- orthorhombic Cd$_{3}$TeS$_{2}$ (Cmc2$_{1}$), under uniaxial strain of +2.4% in the [100] direction: r2SCAN meta-GGA average volume per atom 28.5 Å³ per atom
- GeCSi6 (Pm): SevenNet-l3i5 (machine-learned potential) average volume per atom 18.1 Å³ per atom
- Ga3Al3NAs5 (Pm): PET-MAD-S 1.6 (machine-learned potential) formation energy per atom -0.50 eV/atom
- tetragonal scandium indium nitride ScInN$_{2}$ (P4/mmm): MACE-MPA-0 (machine-learned potential) formation energy per atom -0.80 eV/atom
- rhombohedral titanium tantalum carbide TiTaC$_{2}$ (R3m), +1% equibiaxial strain in (0001): DFT (PBE) lattice parameter along the a axis 3.420 Å, lattice parameter c 16.39 Å, calculated density 7.588 g/cm3, avg. NN distance r$_{NN}$ 2.066 Å, smallest first-neighbour distance of titanium 2.071 Å, maximum first-shell bond length around titanium 2.087 Å
- trigonal cesium rubidium tin fluoride CsRbSnF$_{6}$ (P3m1): PET-MAD-S 1.6 (machine-learned potential) average volume per atom 18.1 Å³ per atom
- tetragonal lead zirconium titanium oxide Pb$_{2}$ZrTiO$_{6}$ (P4mm), -3% equibiaxial strain in (001): DFT (PBEsol) ε$_{⊥}$ (normal to the (001) plane) 7.547 %
- trigonal W$_{2}$Mo$_{2}$SeTe$_{7}$ (P3m1), +2% equibiaxial strain in (0001), other strain components zero: rev-vdW-DF2 computed E$_{g}$ 0.28 eV
- zinc-blende GaN, +1.6% equibiaxial strain in (001): GFN1-xTB (tight binding) strain energy 3.022 meV atom⁻¹, mean biaxial stress (tension positive) 2.308 GPa
- orthorhombic Ga$_{4}$PAs$_{3}$ (Amm2): GFN1-xTB (tight binding) average volume per atom 23.6 Å³ per atom
- trigonal barium calcium hafnium oxide Ba$_{2}$CaHf$_{3}$O$_{9}$ (P$\bar{3}$m1): DFT-LDA (remark: doubtful: it includes the strain energy of another functional's geometry) formation energy per atom -3.83 eV/atom
- monoclinic potassium chromium oxide KCr$_{3}$O$_{8}$ (C2/m), ε = +2% along [001], all other strain components zero: DFT (PBEsol) largest on-site spin moment 2.402 Bohr magnetons, strain energy 0.425 meV atom⁻¹, axial stress under uniaxial loading (tensile positive) 0.756 GPa
- half-Heusler TaFeSb, +1% equibiaxial strain in (001): DFT (PBEsol) lowest Γ-point phonon frequency excluding acoustic modes (imaginary reported as negative) 174.8 cm^-1, ⟨ε$_{∞}$⟩ 21.23, zero-frequency electronic refractive index (directional average) 4.607
- rhombohedral Ni$_{4}$GeSi$_{3}$ (R3), -1.5% equibiaxial strain in (11$\bar{2}$0), other strain components zero: RPBE density of states N(E) averaged over approximately E$_{F}$ ± 0.2 eV 0.361 states/eV per atom, strain energy 6.338 meV atom⁻¹, mean biaxial stress (tension positive) -5.655 GPa
- trigonal titanium oxide TiO$_{2}$ (P3$_{2}$21): HSEsol computed E$_{g}$ 5.05 eV; vs measured: TiO2 (TiO2(B)): band gap = 3.0 eV (n-type)
- InGa2N3 (P3m1), -1.2% uniaxial strain along [1-100]: DFT (PBEsol) average volume per atom 12.6 Å³ per atom
- rhombohedral copper niobium sulfide CuNbS$_{3}$ (R3c): MACE-MPA-0+D3(BJ) (machine-learned potential) lowest Γ-point phonon frequency excluding acoustic modes (imaginary reported as negative) 19.49 cm^-1
- NiAs2 (C2/c), +2% uniaxial strain along [001]: DFT (PBE) strain energy 5.608 meV atom⁻¹, axial stress under uniaxial loading (tensile positive) 4.899 GPa
- tetragonal rubidium lead tin fluoride Rb$_{2}$PbSnF$_{6}$ (P4/mmm), constrained to the Cs$_{2}$PbSnF$_{6}$ lattice: mBJ computed min. direct gap 3.229 eV
- trigonal lanthanum yttrium aluminum oxide La$_{2}$YAl$_{3}$O$_{9}$ (P$\bar{3}$m1), under uniaxial strain of +1.6% in the [11$\bar{2}$0] direction: r2SCAN meta-GGA electron band mass 0.53 m_e
- Sb$_{2}$SeTe$_{2}$, isolated sheet: PET-OMat-S (machine-learned potential) lowest Γ-point phonon frequency excluding acoustic modes (imaginary reported as negative) 47.01 cm^-1
- ScInTe2Se (P2/m): MACE-MPA-0 (machine-learned potential) (remark: without LO-TO splitting) top zone-centre optical mode 182 cm^-1
- Bi2SSeTe (R3m, rhombohedral), +1% (0001) biaxial strain: PBE+D3(BJ) average volume per atom 29.0 Å³ per atom
- La3ScGe3 (P-6m2), at 4.5 GPa: DFT (PBE) computed E$_{g}$ 0.00 eV
- rhombohedral Al$_{2}$PSb (R3m): r2SCAN meta-GGA average volume per atom 24.8 Å³ per atom
- YGaAl2N4 (yttrium gallium aluminum nitride) (P-42m, tetragonal), at the lattice parameters of InGaAl2N4: DFT (PBEsol) (remark: without LO-TO splitting) top zone-centre optical mode 724 cm^-1
- alpha-Ga2O3 (R-3c): DFT-LDA electron band mass 0.24 m_e; vs measured: Ga2O3 (alpha (corundum, rhombohedral), R-3c): electron mass = 0.316 m_e (film, along c, infrared ellipsometry)
- tetragonal Cd$_{5}$S$_{4}$Te (I4/m): SevenNet-l3i5 (machine-learned potential) average volume per atom 22.6 Å³ per atom
- trigonal Cd$_{3}$HgSe$_{3}$Te (P3m1): Stillinger-Weber (force field) lowest Γ-point phonon frequency excluding acoustic modes (imaginary reported as negative) 36.62 cm^-1
- orthorhombic Mg$_{2}$Cd$_{4}$SeTe$_{5}$ (Pmm2): GLLB-SC electron band mass 0.15 m_e
- GaAl2Sb3 (I-4m2), -1% uniaxial strain along [001]: r2SCAN meta-GGA electron band mass 0.13 m_e
- rhombohedral CsHgAs$_{3}$O$_{6}$ (R3), +1% equibiaxial strain in (0001): PET-OMat-S (machine-learned potential) average volume per atom 22.0 Å³ per atom